Calculated properties

compound  space group  case  theory  remark  result  experiment
MgIn5  P-62m, no. 189  neutral Mg antisite on the In site (MgIn) (next to 10 In and 2 Mg), in the indium-rich limit, using a cell of 36 atoms  PET-OMAD-S (machine-learned potential)  -  E_form -0.07 eV  -
(10-10)-oriented wurtzite CdS surface  P6_3mc, no. 186  7.2-Å-thick slab  DFT-PBE  -  IP 5.91 eV  CdS (P63mc): ionisation energy 7.26 eV (photoemission)
(100)-oriented W3Ge2Si4 surface  C2/m, no. 12  16.0-Å-thick slab  DFT-PBE  -  N(E) within ~0.2 eV of E_F 0.507 states/eV per atom  -
MgCd4ZnSeS5  Pm  -  HSE06@PBE  -  computed energy band gap 2.43 eV  -
Sn2Si2S2TeSe5  -  atomically thin sheet  DFT-PBEsol  -  N(E) within ~0.4 eV of E_F 0.186 states/eV per atom; mixing energy relative to isostructural SnSiSSe3 and SnSiSTe3 sheets 13.39 meV per atom  -
(100)-oriented Ga3PAs2 surface  I-4m2, no. 119  4.0-Å-thick slab  DFT-PBEsol  -  computed E_g (direct) 1.483 eV  -
(010)-oriented CeRhAs surface  Pnma, no. 62  6.5-Å-thick slab  DFT (LDA)  -  specific surface energy 1.51 J m-2  -
(100)-oriented MgCd4Se2Te3 surface  I-4m2, no. 119  9.0-Å-thick slab  DFT-r2SCAN  -  IP 5.61 eV  -
CdSn5S6  Pm, no. 6  neutral Sn vacancy (VSn) (site 4 of 5), relative to the pure elements, supercell of 24 atoms  optB86b-vdW  doubtful: it includes the strain energy of another functional's geometry  E_form 1.67 eV  -
Zr3N4  I41/amd  neutral F interstitial, 28-atom cell  DFT-PBE  -  maximum host-atom displacement 2.150 Å  -
Al3Ga2AsSb4  Cm, no. 8  -  DFT-PBE  -  harmonic average of the effective mass of holes over crystal directions 0.114 mₑ  -
Cu  Fm-3m  (111) surface, 10.5 Å film  DFT-PBE  -  mean NN distance 2.557 Å; vertical distance between the film's topmost and bottommost nuclei 8.350 Å; separation of the closest pair of atoms 2.557 Å  -